DFT results

1. orthorhombic silver copper sulfide (AgCuS) (space group Cmcm), biaxial ε_∥ = +1.5%, (001) plane: PET-OMat-S (machine-learned potential) volume 19.2 Å³/atom; vs lab value: unstrained AgCuS (Cmcm): volume = 18.00 Å³/atom (diffraction)
2. orthorhombic zirconium hafnium silicide ZrHfSi2 (space group Pmmm): DFT-PBE volume 18.0 Å³/atom
3. orthorhombic PdAuCu2Sn2 intermetallic (space group Fmm2): PET-OMAD-S (machine-learned potential) volume 17.0 Å³/atom
4. tetragonal zirconium vanadium nitride ZrVN2 (space group P4/mmm), external pressure of 2.5 GPa: DFT (LDA) volume 10.1 Å³/atom